{"formula": "Fm-3m HfO2(110) on Fm-3m CaO(100)", "xc": "r2SCAN+rVV10", "work of separation [J/m²]": 1.94, "shortest distance across [Å]": 2.24, "interface dipole [eV]": 1.98}
{"formula": "L21 Co2FeAl(110)/orthorhombic SrZrO3(001), lattice match 2", "xc": "r2SCAN+rVV10 with HSE06 band edges", "remark": "this method failed a lab check: a barrier's change between two metals on one substrate", "electron barrier [eV]": 1.17, "hole barrier [eV]": 4.14}
{"formula": "RuAl(110) on WC-ended W2C(110) (ζ-Fe2N structure)", "xc": "r2SCAN+rVV10", "work of separation [J/m²]": 4.45, "work of adhesion (at most twice the metal's surface energy) [J/m²]": 4.45, "contact angle [degrees]": 49.7, "spacing [Å]": 1.46}
{"formula": "Ti4Pb4SrBa7O24", "sg": "Pmm2", "xc": "DFT-HSE06", "calculated band gap with spin-orbit coupling [eV]": 1.05}
{"formula": "TaGe2 on Si(111)", "xc": "r2SCAN with HSE06 band edges", "electron barrier [eV]": 0.537, "hole barrier [eV]": 0.582}
{"formula": "TeO3", "sg": "P321", "expt.": "TeO3 (R-3c): band gap 3.1 eV (reanalysis of a published diffuse reflectance spectrum)", "xc": "DFT-HSE06", "calculated band gap [eV]": 2.19}
{"formula": "tetragonal PbF4(001)/cubic CdS(110) heterojunction, lattice match 2", "xc": "r2SCAN+rVV10 with HSE06 band edges", "valence offset (film less substrate) [eV]": -2.97, "conduction offset (film less substrate) [eV]": -1.33}
{"formula": "film of fluorite-type NiSi2(110) on c-BN(110)", "xc": "r2SCAN+rVV10", "shortest distance across [Å]": 2.00, "interface dipole [eV]": 0.288}
{"formula": "PbTi3O7 (lead titanium oxide)", "sg": "P2_1/m", "expt.": "density 5790 kg/m³ (monoclinic)", "xc": "DFT-r2SCAN", "density [g/cm³]": 5.74, "energy above competing phases [meV/atom]": -8, "cohesive energy [eV/atom]": 6.32}
{"formula": "Fm-3m MgS(100) on Pbca HfO2(010)", "xc": "r2SCAN+rVV10", "work of separation [J/m²]": 2.00, "shortest distance across [Å]": 1.96, "interface dipole [eV]": -1.19}
{"formula": "film of trigonal HfSe2(0001) on c-BN(110)", "xc": "r2SCAN+rVV10", "work of separation [J/m²]": 0.309, "shortest distance across [Å]": 3.26, "interface dipole [eV]": 0.113}
{"formula": "ZnO(10−10)–Ir(001) interface", "xc": "r2SCAN+rVV10", "spacing [Å]": 2.05}